{"compound": "Pt3Co", "space_group": "P-6m2, No. 187", "experimental value": "Pt3Co (Pm-3m): ordered moment 1.64 μB (for Co, polarized neutron diffraction)", "method": "DFT-r2SCAN", "near-Fermi-level density of states (DOS, window half-width ≈ 0.4 eV) [states/eV per atom]": 0.911, "spin polarization near the Fermi level [%]": -39.71, "maximum atom-resolved spin moment [μB]": 2.269}
{"compound": "Pt4MgCa2Si3", "space_group": "P-4m2, No. 115", "system": "point defect Pb(Si) (4-fold site), 1 in 12", "method": "HSE03", "near-Fermi-level density of states (DOS, window half-width ≈ 0.4 eV) [states/eV per atom]": 0.414}
{"compound": "Al4Cu3PdLa2", "space_group": "C222, No. 21", "system": "point defect Li(Cu) (4-fold site), 1 in 9", "method": "DFT-r2SCAN", "near-Fermi-level density of states (DOS, window half-width ≈ 0.4 eV) [states/eV per atom]": 0.619}
{"compound": "Y4CNO2", "space_group": "I4/mmm, No. 139", "system": "neutral point defect N(C), 32-atom cell", "method": "DFT-r2SCAN", "near-Fermi-level density of states (DOS, window half-width ≈ 0.4 eV) [states/eV per atom]": 0.208}
{"compound": "Hf2Mo3Si4", "space_group": "P21/c", "method": "DFT-PBEsol", "near-Fermi-level density of states (DOS, window half-width ≈ 0.4 eV) [states/eV per atom]": 0.552}
{"compound": "Ti3Pd", "space_group": "Pm-3n", "method": "rev-vdW-DF2", "near-Fermi-level density of states (DOS, window half-width ≈ 0.4 eV) [states/eV per atom]": 1.336}
{"compound": "Mo4WNb3", "space_group": "P4/mmm, No. 123", "system": "point defect Ti(W), 1 in 4", "method": "TM", "near-Fermi-level density of states (DOS, window half-width ≈ 0.4 eV) [states/eV per atom]": 0.667}
{"compound": "Ru2Si", "space_group": "Pnma", "method": "vdW-DF-cx", "near-Fermi-level density of states (DOS, window half-width ≈ 0.4 eV) [states/eV per atom]": 0.797}
{"compound": "Co4TaZr", "space_group": "F-43m, No. 216", "method": "DFT-r2SCAN", "near-Fermi-level density of states (DOS, window half-width ≈ 0.4 eV) [states/eV per atom]": 1.047, "spin polarization near the Fermi level [%]": 4.67, "maximum atom-resolved spin moment [μB]": 1.433}
{"compound": "Hf4CoBi2", "space_group": "C2/c", "system": "Ir substituting for Co, 1 in 4", "method": "r²SCAN+rVV10", "near-Fermi-level density of states (DOS, window half-width ≈ 0.4 eV) [states/eV per atom]": 0.656}
{"compound": "YScNb2Ge2", "space_group": "P4mm", "system": "neutral Ge vacancy (next to 4 Nb, 1 Sc and 4 Y), 24-atom cell", "method": "DFT-PBEsol", "near-Fermi-level density of states (DOS, window half-width ≈ 0.4 eV) [states/eV per atom]": 0.918}
{"compound": "Ga2Ca2Sr", "space_group": "I4/mmm, No. 139", "system": "point defect Ba(Sr), 1 in 5", "method": "DFT-HSE06", "near-Fermi-level density of states (DOS, window half-width ≈ 0.4 eV) [states/eV per atom]": 0.642}